When Ti2InN (Cr2AlC type, P63/mmc) is measured, the band gap is 0 eV (a metal, no gap). We ran HSE06 on Ti₂InN (space group R3m) and found that its calculated bandgap is 0.00 eV.
We ran r2SCAN+SOC on a (112̄0)-oriented Hf₂InN surface (space group R3m) (4.8 Å film) and found that its calculated bandgap is 0.00 eV.
When Sc₄HfN₅ (space group Immm) is calculated with PBEsol, the calculated bandgap is 0.00 eV.
When IrPTe (space group Pmn21) is calculated with sX-LDA, the calculated bandgap is 0.30 eV.
We ran HSE06 on a (001) film of Hf2CoNi6 (about 12 Å thick (on the ordered crystal's own axes), with Pd for the outermost Ni) and found that its calculated bandgap is 0.00 eV.
We ran N12-SX on PtGeS (space group Pca21) and found that its calculated bandgap is 1.72 eV.
Experimentally, WTe2 (6-layer polytype, Pmn21) has a band gap of 0.03 eV (film, doped, 2 layers, 10 K, ARPES). When tungsten ditelluride (space group P6̄m2) is calculated with vdW-DF-cx, the calculated bandgap is 0.84 eV.
When FeRuCo₆Ni₆ (space group Amm2) is calculated with PBEsol, the calculated bandgap is 0.00 eV.
When a (101̄0)-oriented Sc₆ZnBi₂ surface (space group P6̄2m) (13.5 Å film) is calculated with LDA, the calculated bandgap is 0.00 eV.
Experiment gives bulk KTaN2 (Pbca) a band gap of 2.5 eV (powder, diffuse reflectance). When the (110) surface of KTaN2 (space group I-42d) (6.1 Å film) is calculated with r2SCAN, the calculated bandgap is 1.05 eV.
We ran HISS on a (100)-oriented Pb₂Sn₂S₃Te surface (space group P1̄) (20.7 Å film) (remark: doubtful: the cells may differ in a second way, such as a distortion that only some of them made, so their differences needn't come from the stated change) and found that its calculated bandgap is 0.53 eV.
When a (010)-oriented Pd₄Au₃ surface (space group Immm) (9.9 Å film) is calculated with HISS, the calculated bandgap is 0.00 eV.
We ran vdW-DF on α-titanium monoxide and found that its calculated bandgap is 0.00 eV.
We ran HSE06 on PdAu6In2 (space group C2/m) and found that its calculated bandgap is 0.00 eV.
When Co3PdNi3 (space group I4mm) is calculated with WC, the calculated bandgap is 0.00 eV.
We ran HSE03 on SrSnF6 (space group Immm) and found that its calculated bandgap is 7.73 eV.
We ran rSCAN on a (112̄0)-oriented Pb₃Sn₂Se₂Te₃ surface (space group R3m) (8.8 Å film) and found that its calculated bandgap is 0.96 eV.
We ran LDA on Ti₃AgS₆ (space group R3̄) and found that its calculated bandgap is 0.00 eV.
When a (010)-oriented SnGeTe₂ surface (space group Cm) (8.6 Å film) is calculated with HSE06, the calculated bandgap is 0.82 eV.
We ran HSE06 on a (110)-oriented La₂AgP₂O surface (space group C2/m) (12.1 Å film) and found that its calculated bandgap is 1.17 eV.
We ran BLYP on a (100)-oriented YAsO surface (space group Imm2) (7.8 Å film) and found that its calculated bandgap is 0.00 eV.
When the (101) surface of Y2Au2Sn (space group P42/mnm) (10.7 Å film) is calculated with HSE06, the calculated bandgap is 0.00 eV.
When the (110) surface of Pd2Ag2Al (space group I4/mmm) (8.2 Å film) is calculated with HSEsol, the calculated bandgap is 0.00 eV.
We ran r2SCAN on Zr₅GaCdIn (space group Ima2) and found that its calculated bandgap is 0.00 eV.
When BaAlAsPO₈ (space group P3m1) is calculated with HSE06, the calculated bandgap is 0.00 eV.
In the lab, bulk AlSb (phase not stated) shows a band gap of 1.6 eV (indirect, conduction minimum at X). When a (110)-oriented aluminum antimonide surface (space group P4₂/mnm) (13.3 Å film) is calculated with HSE06, the calculated bandgap is 1.23 eV.
When a (112̄0)-oriented ZrCuGa surface (space group P6̄m2) (6.2 Å film) is calculated with HSE06, the calculated bandgap is 0.00 eV.
We ran r2SCAN on a (110)-oriented TiIrPdCu surface (space group F4̄3m) (10.7 Å film) and found that its calculated bandgap is 0.00 eV.
When the (100) surface of Mg2LaInSi (space group I4mm) (6.6 Å film) is calculated with AM05, the calculated bandgap is 0.00 eV.
We ran PBEsol on a (112̄0)-oriented HgZn₂S₃ surface (space group P3m1) (9.7 Å film) and found that its calculated bandgap is 1.50 eV.
When VSCl (space group C2/m) is calculated with optPBE-vdW (remark: doubtful: the cells may be in different spin or electronic states, so their differences needn't come from the stated change), the calculated bandgap is 0.00 eV.
Measurements on PdTl2 (I4/mcm) find a band gap of 0 eV (C16, a metal, no gap). We ran HSEsol+SOC on PdTl2 (space group I4/mcm) and found that its calculated bandgap is 0.00 eV.